DFT results

Formula, Space group, System, Theory, Remark, Volume [Å^3/atom], experiment
InGaAl2P4, R3m, -, MACE-MPA-0 (machine-learned potential), -, 22.2, -
monoclinic Ge3SSe3Sn, Pm, under 2 GPa pressure, rev-vdW-DF2, -, 22.6, -
monoclinic S2Zr, P2_1/c, -, LDA, -, 19.2, -
alpha-Sn, Fd-3m, -, GGA-PBE, -, 36.9, volume = 34.19 Å³/atom (diffraction)
monoclinic N3NbTa2, Cm, +2% equibiaxial strain in (001), revTPSS, -, 11.2, -
monoclinic CdMgO6Sn2, Cm, uniaxially strained by -3% along [100], GGA-PBE, -, 13.5, -
SnGe7, Cm, -1% biaxial strain in the (001) plane, CHGNet 0.3.0 (machine-learned potential), -, 25.2, -
Mg6CuSn, Amm2, +2% biaxial strain in the (001) plane, GGA-PBE, -, 21.6, -
orthorhombic InSe, Pnnm, -, GGA-PBEsol, -, 25.5, -
cubic Cl3CsIRb3, Pm-3m, uniaxially strained by +1% along [110], LDA, -, 37.6, -
InAlPAs, Pm, -1.5% uniaxial strain along [010], PET-OMAD-S+D3(BJ) (machine-learned potential), -, 23.2, -
CoNiCuAl3, P3m1, -, MACE-MPA-0 (machine-learned potential), -, 12.2, -
tetragonal O3SrZr, -, uniaxially strained by +1.6% along [001], BLYP, -, 14.7, unstrained O3SrZr (Pnma): volume = 13.79 Å³/atom (diffraction)
Si6Ge5C, Cm, -, GGA-PBEsol, -, 19.1, -
Ca3PbF8, P4/mmm, -, GGA-PBE, -, 14.9, -
monoclinic HfSi4Ta3, Pm, -, GGA-PBE, -, 15.9, -
hexagonal HfOsSi, P-62m, uniaxially strained by -1.2% along [11-20], r²SCAN, -, 15.5, -
rhombohedral Ga2InO6Sc, R3, +0.75% equibiaxial strain in (0001), MACE-MPA-0 (machine-learned potential), -, 11.3, -
trigonal Te, P3_121, +1.5% equibiaxial strain in (10-10), SevenNet-0+D3(BJ) (machine-learned potential), doubtful, 31.0, unstrained Te (P3121): volume = 33.94 Å³/atom (diffraction)
cubic F6Na2TlW, Fm-3m, -, rev-vdW-DF2, -, 20.7, -
rhombohedral Cl4Cs6O, R-3c, -1% equibiaxial strain in (0001), GGA-PBE, -, 40.2, unstrained Cl4Cs6O (R-3c): volume = 38.18 Å³/atom (diffraction)
tetragonal Cd2SSe2Zn, I-4m2, -, r²SCAN, -, 25.6, -
perovskite CaPdH3, Pm-3m, -, GGA-PBEsol, -, 9.9, -
Nb5Cu4Si4, I4/m, +0.5% biaxial strain in the (001) plane, GGA-PBE, -, 14.6, unstrained Nb5Cu4Si4 (I4/m): volume = 14.38 Å³/atom (diffraction)